Simulation summary

The (0001) surface plane of beta-tin(IV) nitride (5.2 Å film) was studied in r2SCAN, where its E<sub>vac</sub> − E<sub>VBM</sub> equals 5.80 eV. In experiments on Sn3N4 (Fd-3m), the ionisation energy is 5.9 eV (film).

Within PET-OMAD-S+D3(BJ) (machine-learned potential), an isolated sheet of monoclinic AsPTe<sub>3</sub> (C2/m) (3 layers) is found to have a cleaving energy of 0.93 J/m^2.

Within PBE, the (11-20) surface plane of trigonal K<sub>2</sub>Pb<sub>2</sub>PSb (P3m1) (8.9 Å film) is found to have an E<sub>surf</sub> of 0.32 J/m^2.

Within PBEsol, orthorhombic Ni<sub>2</sub>Cu<sub>3</sub>Ag (Amm2) (remark: doubtful) is found to have a density of states within about 0.4 eV of the Fermi energy of 0.747 states/eV per atom.

Within PBEsol, monoclinic LaYNb<sub>2</sub>O<sub>8</sub> (P2) is found to have a mass per unit volume of 5.877 g cm⁻³, an average nearest-neighbour interatomic distance of 1.980 angstrom, a lattice parameter along the a axis of 5.179 angstrom, a b lattice parameter of 5.532 angstrom, a unit-cell parameter c of 5.375 angstrom and a conventional unit cell angle β of 96.36 degrees.

Within PBE, Vac<sub>Hg</sub><sup>0</sup> in cubic PtHg<sub>4</sub> (Im-3m) (25-atom cell) is found to have a density of states within about 0.4 eV of the Fermi energy of 0.270 states/eV per atom.

Within LDA, CsCl-type iron monoaluminide is found to have a net spin moment of 0.34 μB per atom.

Within PBEsol, the (11-20) surface plane of wurtzite cadmium(II) sulfide (P6<sub>3</sub>mc) (8.4 Å film) (remark: doubtful: it includes the strain energy of another functional's geometry) is found to have an E<sub>surf</sub> of 0.41 J/m^2.

Within PBE, Vac<sub>Zr</sub><sup>0</sup> in orthorhombic Hf<sub>3</sub>ZrN<sub>4</sub> (Cmmm) (32-atom cell, from the pure elements) is found to have an E<sub>f</sub> of 2.04 eV.

Within PBE+U, a (100) slab of zirconium titanate (about 8 Å thick, with S for the outermost O) is found to have a conduction band minimum below the vacuum level of 4.09 eV.

Within rev-vdW-DF2, orthorhombic WMoS<sub>4</sub> (Pmmn) is found to have a calculated widest band gap in the vicinity of the Fermi level of 0.870 eV and a calculated gap between the highest occupied and lowest unoccupied levels of 0.870 eV. Experimentally, WMoS4 (alloy, P63/mmc) has a band gap of 1.4 eV (photoluminescence at ambient conditions).

Within PET-OMAD-S (machine-learned potential), Vac<sub>Hf</sub><sup>0</sup> in rock salt hafnium mononitride (54-atom cell, Hf-rich) is found to have an E<sub>f</sub> of 2.03 eV.

Within r2SCAN, the (10-10) surface of PtAu (R-3m) (5.7 Å film) (remark: doubtful: it includes the strain energy of another functional's geometry) is found to have an E<sub>surf</sub> of 1.44 J/m^2.

Within PET-OMat-S (machine-learned potential), the (1 1 0) surface plane of beta-tin silicon (I4<sub>1</sub>/amd) (10.2 Å film) is found to have an E<sub>surf</sub> of 1.09 J/m^2. In the lab, Si (Fd-3m) shows a surface energy of 1.81 J/m² (single crystal, (110) face, double cantilever beam).

tetragonal KMg<sub>2</sub>AsS (I-4m2) was studied in HSE06, where its calculated bandgap energy equals 1.73 eV.

Within PBEsol, rhombohedral InGaAsBi (R3m) (remark: doubtful) is found to have an arithmetic mean of the Voigt and Reuss shear moduli of 21.02 GPa, a polycrystalline Young's modulus (Hill) of 54.97 GPa, an elastic modulus C<sub>11</sub> of 77.61 GPa, an elastic modulus C<sub>12</sub> of 35.86 GPa, an elastic modulus C<sub>13</sub> of 27.62 GPa and an elastic modulus C<sub>33</sub> of 91.21 GPa.

hexagonal Au<sub>2</sub>AgSn (P-6m2) was studied in rev-vdW-DF2 (remark: doubtful: it includes the strain energy of another functional's geometry), where its ΔH<sub>f</sub> equals 0.06 eV atom⁻¹.

Within LDA, an isolated sheet of alpha-titanium nitride iodide (Pmmn) (1 layer) is found to have a vacuum work function of 5.55 eV.

orthorhombic PAsO<sub>4</sub> (Pnma) was studied in LDA, where its calculated smallest direct gap equals 4.879 eV.

rhombohedral ScNbC<sub>2</sub> (R-3m) was studied in PET-OMat-S (machine-learned potential), where its arithmetic mean of the Voigt and Reuss shear moduli equals 161.0 GPa, its polycrystalline Young's modulus (Hill) equals 388.5 GPa, its elastic modulus C<sub>11</sub> equals 440.5 GPa, its elastic modulus C<sub>12</sub> equals 107.7 GPa, its elastic modulus C<sub>13</sub> equals 121.2 GPa and its elastic modulus C<sub>33</sub> equals 405.1 GPa.

Ga<sub>Si</sub> (site 1 of 5) in trigonal PbSi<sub>5</sub>C<sub>6</sub> (P3m1) (1 in 15) was studied in PBEsol, where its lattice parameter along the a axis equals 3.183 angstrom, its unit-cell parameter c equals 15.88 angstrom and its relative variation of the volume per atom equals 0.798 %.

C<sub>N</sub> (next to 3 Nb and 3 Ta) in hexagonal Ta<sub>2</sub>Nb<sub>3</sub>N<sub>5</sub> (P-6m2) (6.67% C) was studied in PBE (remark: doubtful), where its density of states within about 0.4 eV of the Fermi energy equals 0.181 states/eV per atom.

Within PBE+D3(BJ), an isolated sheet of trigonal Ta<sub>2</sub>ZnS<sub>4</sub> (P-3m1) (1 layer) is found to have a cleaving energy of 0.57 J/m^2.

Within r2SCAN, the (11-20) surface plane of wurtzite indium(III) nitride (7.2 Å film) is found to have an E<sub>surf</sub> of 1.51 J/m^2.

Within PBE, the (001) surface of CsI (Fm-3m) (3.8 Å film) is found to have an E<sub>vac</sub> − E<sub>VBM</sub> of 5.31 eV. As measured, CsI (Pm-3m) has an ionisation energy of 6.45 eV (photoelectric threshold).

The (0 0 1) surface plane of cubic tantalum monoboride (Fm-3m) (18.4 Å film) was studied in PET-OMat-S (machine-learned potential), where its E<sub>surf</sub> equals 2.06 J/m^2.

orthorhombic PbSn<sub>3</sub>O<sub>4</sub> (Pmm2) was studied in revPBE+D3(BJ), where its mean atomic volume equals 18.3 Å^3/atom.

tetragonal ZrSn<sub>3</sub>O<sub>8</sub> (I-42m) was studied in PBE, where its mass per unit volume equals 6.707 g cm⁻³, its unit-cell parameter c equals 10.93 angstrom and its avg. distance from Sn to its 4 NNs equals 2.042 angstrom.

An isolated sheet of monoclinic CaCdI<sub>4</sub> (P2/m) (3 layers) was studied in PBE+D3, where its harmonic average of the effective mass of holes over crystal directions equals 0.804 m0.

Within WC, orthorhombic FeCo<sub>2</sub>O<sub>4</sub> (Imma) is found to have a density of states within about 0.4 eV of the Fermi energy of 0.717 states/eV per atom, a spin polarisation near the Fermi level of -75.88 % and a maximum local spin moment of 2.250 Bohr magnetons.

Within PBEsol, the (0 1 0) surface plane of orthorhombic TiGeSi (Fdd2) (6.5 Å film) is found to have a density of states within about 0.2 eV of the Fermi energy of 0.975 states/eV per atom.

The (11-20) surface plane of hexagonal molybdenum phosphide (P-6m2) (6.4 Å film) was studied in PBE, where its vacuum work function equals 4.44 eV.